{"compound": "defect chalcopyrite HgGa2Te4", "method": "PBEsol+D3(BJ)", "volume [Å³/atom]": 29.6}
{"compound": "Ba5SSe4", "space_group": "Immm", "method": "r2SCAN meta-GGA", "calculated smallest direct gap [eV]": 2.469}
{"compound": "tetragonal calcium aluminum antimonide (CaAl2Sb)", "space_group": "P4/mmm", "method": "rev-vdW-DF2", "remark": "doubtful", "mean Fermi velocity [10⁵ m/s]": 6.907}
{"compound": "monoclinic ReAu3Cu intermetallic", "space_group": "C2/c", "system": "(100) biaxial strain, ε∥ = -3%, ε⊥ = 0", "method": "DFT (PBEsol)", "net magnetic moment [μB/atom]": 0.00}
{"compound": "monoclinic titanium vanadium nitride (TiVN2)", "space_group": "C2/m", "method": "GFN1-xTB (tight binding)", "volume [Å³/atom]": 8.3}
{"compound": "trigonal Cd5ZnSe4Te2", "space_group": "P3m1", "method": "PET-OMat-S+D3(BJ) (machine-learned potential)", "remark": "without LO-TO splitting", "highest zone-center phonon frequency [cm-1]": 214}
{"compound": "CoAl2Sn2", "space_group": "C2/m", "method": "MACE-MPA-0 (machine-learned potential)", "shear modulus (Hill average) [GPa]": 17.50, "Young's modulus (Hill average) [GPa]": 48.66, "Poisson's ratio (Hill average)": 0.391, "longitudinal speed of sound in a polycrystal [km/s]": 4.000, "transverse speed of sound in a polycrystal [km/s]": 1.696, "elastic Debye temperature [K]": 213.4}
{"compound": "tetragonal KCoC4O4", "space_group": "I-4", "method": "r2SCAN meta-GGA", "volume [Å³/atom]": 16.6, "expt.": "KCoC4O4 (C2/c): volume = 17.84 Å³/atom (diffraction)"}
{"compound": "monoclinic SiH4", "space_group": "C2/c", "system": "P = 2 GPa", "method": "HSE06+D3", "calculated smallest direct gap [eV]": 7.344, "median energy of the optical transitions [eV]": 9.821}
{"compound": "tetragonal SiH8", "space_group": "I-4m2", "system": "P = 1 GPa", "method": "PET-OMAD-S+D3(BJ) (machine-learned potential)", "volume [Å³/atom]": 8.3}
{"compound": "Cs2KSnOF5", "space_group": "I4mm", "method": "CHGNet 0.3.0+D3(BJ) (machine-learned potential)", "volume [Å³/atom]": 20.1}
{"compound": "Na2FeBr4", "space_group": "Cmmm", "system": "spins parallel", "method": "DFT (PBEsol)", "net magnetic moment [μB/atom]": 0.57}
{"compound": "monoclinic Pd4Cu3Sn2 intermetallic", "space_group": "C2/m", "system": "under biaxial strain of +2% in the (100) plane", "method": "OFR2", "density of states within about 0.2 eV of the Fermi level [states/eV per atom]": 0.298}
{"compound": "rhombohedral Ba2MgN6Si6O6", "space_group": "R-3", "method": "DFT (PBEsol)", "mean electron effective mass [m_e]": 0.53}
{"compound": "rhombohedral Ta2W3Mo2 intermetallic", "space_group": "R-3m", "system": "under biaxial strain of +2% in the (0001) plane", "method": "DFT-LDA", "density of states within about 0.2 eV of the Fermi level [states/eV per atom]": 0.423, "energy relative to the unstrained cell [meV/atom]": 16.59, "mean in-plane stress, positive in tension [GPa]": 8.551}
{"compound": "hexagonal manganese mercury gallium carbide (Mn4HgGaC2)", "space_group": "P-6m2", "method": "MACE-MPA-0 (machine-learned potential)", "volume [Å³/atom]": 11.9}
{"compound": "ScHfIn4", "space_group": "F-43m", "method": "DFT (PBEsol)", "density of states within about 0.2 eV of the Fermi level [states/eV per atom]": 0.489, "shear modulus (Hill average) [GPa]": 42.13, "Young's modulus (Hill average) [GPa]": 108.0, "elastic constant C11 [GPa]": 140.9, "elastic constant C12 [GPa]": 53.62, "elastic constant C44 [GPa]": 41.13}
{"compound": "orthorhombic Ta4IrCu3 intermetallic", "space_group": "Pmmm", "method": "HISS+SOC", "density of states within about 0.2 eV of the Fermi level [states/eV per atom]": 0.603}
{"compound": "tetragonal NbRu2Pt intermetallic", "space_group": "P4/mmm", "method": "SCAN+rVV10", "density of states within about 0.2 eV of the Fermi level [states/eV per atom]": 0.697, "mean Fermi velocity [10⁵ m/s]": 4.835}
{"compound": "zinc blende HgSe", "space_group": "F-43m", "system": "+2.4% [110]/[001] shear strain", "method": "r2SCAN meta-GGA", "energy relative to the unstrained cell [meV/atom]": 1.082, "shear stress [GPa]": 0.500}
{"compound": "WIr5", "space_group": "Amm2", "system": "+2.4% biaxial strain in the (100) plane, other dimensions held", "method": "DFT (PBEsol)", "density of states within about 0.2 eV of the Fermi level [states/eV per atom]": 0.826, "energy relative to the unstrained cell [meV/atom]": 41.36, "mean in-plane stress, positive in tension [GPa]": 18.19}
{"compound": "orthorhombic Ir3Co4 intermetallic", "space_group": "Immm", "system": "P = 6 GPa", "method": "DFT (PBEsol)", "longest distance from Co to its first shell of neighbours [Å]": 2.592, "change in volume [%]": -1.906}
{"compound": "MoReS4", "system": "sheet, +3% biaxial strain in its plane", "method": "r2SCAN meta-GGA", "work function [eV]": 4.53}
{"compound": "orthorhombic Al4InP2Sb3", "space_group": "Imm2", "method": "MACE-MPA-0 (machine-learned potential)", "volume [Å³/atom]": 26.7}
{"compound": "orthorhombic C6H3I3", "space_group": "P212121", "system": "P = 1.5 GPa", "method": "DSH", "calculated band gap [eV]": 4.74}
{"compound": "rhombohedral Ga5N2PAs2", "space_group": "R3m", "system": "under biaxial strain of -0.8% in the (0001) plane", "method": "r2SCAN meta-GGA", "lattice constant a [Å]": 3.633, "lattice constant c [Å]": 45.31, "density [g/cm³]": 5.362, "mean distance to the nearest neighbour [Å]": 2.156, "shortest distance from P to its first shell of neighbours [Å]": 2.289, "longest distance from P to its first shell of neighbours [Å]": 2.316}
{"compound": "trigonal Ba3As2S8", "space_group": "P-3m1", "system": "(0001) biaxial strain, ε∥ = +1.5%, ε⊥ = 0", "method": "r2SCAN meta-GGA", "onset of strong absorption (10 per μm) [eV]": 3.388, "reflectance at 589 nm [%]": 18.54, "refractive index at 589 nm": 2.512, "extinction coefficient at 589 nm": 0.024, "refractive index at 193 nm": 2.319, "extinction coefficient at 193 nm": 1.639}
{"compound": "rhombohedral cadmium tin fluoride (CdSnF6)", "space_group": "R-3", "method": "r2SCAN meta-GGA", "formation energy [eV/atom]": -2.64}
{"compound": "triclinic C6H8O4", "space_group": "P1", "system": "under biaxial strain of +2.4% in the (010) plane", "method": "r2SCAN+D3(BJ)", "volume [Å³/atom]": 8.8, "expt.": "unstrained C6H8O4 (P1): volume = 9.21 Å³/atom (293 K, diffraction)"}
{"compound": "trigonal Mg3STe2", "space_group": "P3m1", "method": "HSE06 hybrid DFT", "formation energy [eV/atom]": -1.15}
{"compound": "BaSr3Zr4O12", "space_group": "Amm2", "method": "DFT (PBEsol)", "volume [Å³/atom]": 13.9}
{"compound": "rhombohedral vanadium platinum sulfide (VPt2S6)", "space_group": "R-3", "system": "magnetic moments reversed on every other (0001) plane", "method": "DFT-LDA", "largest spin moment on one atom [μB]": 1.134}